β-PtAl | r2SCAN+rVV10 | ρ_calc: 12.89 g/cm^3 | decomposition energy (negative if stable): 124 meV atom⁻¹ | cohesive energy per atom: 5.88 eV/atom | total density of states (TDOS) at EF: 0.31 per eV per atom; vs measured: PtAl (P213): density 12.8 g/cm³ (X-ray)
Li6BaAl2 in P-3m1, no. 164 | r²SCAN | volume: 23.6 A^3/atom
Sr3W2O9 in C2/c, no. 15 | DD-r2SCANH with spin-orbit coupling | calculated energy gap: 5.13 eV
Li2SnGeO4 in C2, no. 5 | G₀W₀@r2SCAN (with r2SCAN's spin-orbit coupling added) | calculated Eg^dir (G0W0+SOC): 4.34 eV | calculated energy difference between the lowest direct and fundamental quasiparticle gaps (G₀W₀ including spin–orbit coupling): 0.00 eV
TiReSi in P-62m, no. 189 | r²SCAN | net magnetic moment μ: 0.00 μB/atom
Ca3Ga2Si4 in P-62m, no. 189 | r²SCAN | ρ_calc: 3.27 g/cm^3 | decomposition energy (negative if stable): 33 meV atom⁻¹ | cohesive energy per atom: 3.87 eV/atom | total density of states (TDOS) at EF: 0.35 per eV per atom
Ni3H4 in Pm-3m, no. 221 | PBEsol, at 300 K with vibrations | PBEsol volume at 300 K including vibrational effects: 6.55 A^3/atom
Na3Hg6Sn4F23 in P1, no. 1, gap: G0W0, wavelength: 589, thickness: 500 | r2SCAN with independent particles and G0W0's gap, where absorption reaches 1 per μm (remark: by direct transitions alone, 0.18 eV above the indirect gap) | photon energy at which the absorption coefficient reaches 1 μm⁻¹: 4.66 eV
Ir2GeSi in Pmn21 | GGA-PBEsol | volume: 14.7 A^3/atom
Hf3ZrSn2C2 in P3m1 | r²SCAN | net magnetic moment μ: 0.00 μB/atom
Cs3AgO in P63/mmc, no. 194 | r2SCAN+rVV10 | volume: 37.9 A^3/atom
AgNbCl6 in P312 | HSE | calculated energy gap: 2.21 eV
Lu4ReTe2 in P4/mmm | r2SCAN+rVV10 | net magnetic moment μ: 0.00 μB/atom
SrAgH3 in Pm-3m, no. 221 | r²SCAN | net magnetic moment μ: 0.00 μB/atom
CsCl-type LuMg | r²SCAN | ρ_calc: 6.44 g/cm^3 | decomposition energy (negative if stable): -6 meV atom⁻¹ | cohesive energy per atom: 3.07 eV/atom | total density of states (TDOS) at EF: 1.00 per eV per atom
Pd6Be in I222, no. 23 | r²SCAN | E_f: -0.11 eV/atom
CsLaCdTe3 in Cmcm, no. 63 | r2SCAN+rVV10 | lowest optical phonon frequency at Γ: 23 1/cm | highest phonon frequency at Γ with the non-analytical term correction: 167 1/cm
KCl2F in R3m | HSE06, of the electrons alone, at long wavelengths | birefringence δ: 0.357 | refractive index: 1.472
RbNa2B3O6 in Cc, no. 9 | HSE | net magnetic moment μ: 0.00 μB/atom
RbTaB2O6 in Ima2, no. 46 | r²SCAN | ρ_calc: 4.53 g/cm^3 | decomposition energy (negative if stable): -4 meV atom⁻¹ | cohesive energy per atom: 6.59 eV/atom
SrBeF4 in P21/c, no. 14, temperature: 300 | r²SCAN | r2SCAN-BTE phonon thermal conductivity at 300 K, maximised over all directions: 1.91 W/(m·K) | isotopically pure average lattice thermal conductivity at 300 K (r2SCAN, BTE): 1.70 W/(m·K) | Γ_4ph/Γ_total of heat-carrying phonons at 300 K (r2SCAN, BTE): 16 % | r2SCAN BTE mean free path Λ50 at 50% thermal conductivity accumulation at 300 K: 11.4 nm
LiGe2S in P-3m1, no. 164 | HSE | net magnetic moment μ: 0.00 μB/atom
NiBi2 in C2/m, no. 12 | r2SCAN, from the Fermi surface | direction-averaged plasma frequency: 4.11 eV
Co4BeGaSi2 in R-3m, no. 166 | r²SCAN | volume: 10.2 A^3/atom
SrCu in P63/mmc, no. 194 | phonons alone in PBEsol, at 300 K | electron MFP at 300 K: 17.7 nm
LaCoSiH in P4/nmm, no. 129 | r²SCAN | ρ_calc: 5.96 g/cm^3 | decomposition energy (negative if stable): -14 meV atom⁻¹ | cohesive energy per atom: 4.61 eV/atom | total density of states (TDOS) at EF: 0.48 per eV per atom
rhombohedral PbZrO3 in R3m, no. 160 | r²SCAN | volume: 14.7 A^3/atom; vs measured: PbZrO3 (Pbam): volume 14.27 Å³/atom (100 K, diffraction)
Li7Pt4Bi4 in P-43m | r2SCAN+rVV10, for the best-conducting or the mean polarisation (remark: above a zero of ε1 at 2.27 eV that is too damped to count) | lowest plasmon energy for the electric field along the most conductive direction or averaged over directions: 13.86 eV
Ni3CdZn2 in P4/mmm, no. 123, compare: mixture | PBE against the same mixture | PBE energy relative to the mixture of competing phases: 31 meV atom⁻¹
LiCu3S in P4/nmm | PBEsol, from the Fermi surface | direction-averaged plasma frequency: 2.84 eV
Cs2HgO2 in I4/mmm, no. 139 | r²SCAN | static dielectric constant: 7.9
Sc2TiIrPt2 in P4mm, no. 99 | GGA-PBEsol | calculated energy gap: 0.00 eV